Crystal	Symmetry	Case	experiment	Method	Remark	Result
SrAu5	P6/mmm	+1.5% uniaxial strain along [0001]	-	DFT-LDA	-	calculated band gap E_g 0.00 eV
FeB	Cmcm	-	FeB (Pnma): volume 8.23 Å³/atom (300 K, diffraction)	GGA-PBEsol	-	cell volume per atom 7.8 A^3/atom
Zr3SiO8	P4/mmm	-	-	SevenNet-l3i5 (machine-learned potential)	-	cell volume per atom 10.5 A^3/atom
ZrTaC2	Pmmm	-	-	r²SCAN	-	density of states within about 0.2 eV of the Fermi energy 0.404 states/eV per atom
Hg2TeO3	Pma2	-	-	MACE-MPA-0+D3(BJ) (machine-learned potential)	-	formation enthalpy -0.77 eV/atom
FeCo2Pd	Pmmm	-	-	GGA-PBEsol	-	mass density 9.833 g/cc; mean distance to the closest neighbouring atom 2.454 angstrom; cell parameter a 2.603 angstrom; b-axis lattice constant 3.476 angstrom; cell length c 5.230 angstrom; average of the 12 shortest interatomic distances from the Pd site 2.602 angstrom
AgCuSn2	Pnnm	-	-	WC	-	formation enthalpy 0.05 eV/atom
Zn2SeTe	R3m	+2.4% biaxial strain in the (0001) plane	-	GGA-PBEsol	-	cell parameter a 4.240 angstrom; cell length c 79.82 angstrom; mass density 5.408 g/cc; mean distance to the closest neighbouring atom 2.518 angstrom; smallest first-neighbour distance of tellurium 2.611 angstrom; distance from tellurium to the furthest atom in its first coordination sphere 2.631 angstrom
Mg3Ru2	P4132	-	a = 6.929 Å (diffraction)	GGA-PBEsol	-	cell parameter a 6.883 angstrom; mass density 5.604 g/cc; mean distance to the closest neighbouring atom 2.688 angstrom
κ-Al2O3	-	-2% biaxial strain in the (001) plane	unstrained Al2O3 (α, corundum, R-3c): band gap 8.75 eV	GGA-PBEsol	-	calculated lowest direct bandgap 5.151 eV
Zn7S4Se3	R3m	-	-	PET-OMAD-S+D3(BJ) (machine-learned potential)	without LO-TO splitting	highest phonon wavenumber at q = 0 (without LO–TO splitting) 344 cm⁻¹
monoclinic NiWO4	-	+3% uniaxial strain along [100]	-	r²SCAN	not the ground state	magnetization M 0.33 μB/atom
Ga5Sb4Bi	Cm	-	-	PET-OMat-S (machine-learned potential)	-	formation enthalpy -0.10 eV/atom
RuO4	C2/c	at 2 GPa	-	vdW-DF-C09	doubtful	hole eff. mass (directional harmonic avg.) 1.765 mₑ
CrTiCN	R3m	-2% biaxial strain in the (0001) plane	-	GGA-PBEsol	-	cell volume per atom 8.7 A^3/atom
Ti7NbN8	C2/m	-	-	PET-OMAD-S (machine-learned potential)	-	lowest zone-center optical phonon frequency (negative if imaginary) 70.64 cm⁻¹
Ta2Co21B6	Fm-3m	-	-	DFT-LDA	-	magnetization M 0.57 μB/atom
CaSrZr2O6	P4/mmm	-	-	GGA-PBEsol	-	lowest zone-center optical phonon frequency (negative if imaginary) -158.0 cm⁻¹; orientationally averaged electronic relative permittivity ε_r,∞ 4.657; static refractive index n(0) averaged over directions 2.158; n_e − n_o 0.000
InGaScAs3	I4mm	-	-	MACE-MPA-0 (machine-learned potential)	-	formation enthalpy -0.43 eV/atom
CsSnClI2	Pmmm	-1.5% uniaxial strain along [010], other dimensions held	-	GGA-PBE	-	mean distance to the closest neighbouring atom 3.211 angstrom; smallest first-neighbour distance of chlorine 2.726 angstrom; distance from chlorine to the furthest atom in its first coordination sphere 2.726 angstrom
LuNbO4	P21	-	-	GGA-PBE	doubtful: it includes the strain energy of another functional's geometry	formation enthalpy -3.04 eV/atom
SbNbC2	-	nanosheet, +2.4% uniaxial strain in its plane, at right angles to a shortest lattice vector, other dimensions held	-	GGA-PBEsol	-	conduction-band effective mass 0.30 mₑ
YSbTe2Se	-	nanosheet	-	r²SCAN	-	mean distance to the closest neighbouring atom 2.940 angstrom; thickness excluding van der Waals radii 7.019 angstrom; cell parameter a 4.281 angstrom; average of the 6 shortest interatomic distances from the Y site 2.996 angstrom
TaTe2	P63/mmc	-	-	PBE+D3(BJ)	-	density of states within about 0.2 eV of the Fermi energy 0.745 states/eV per atom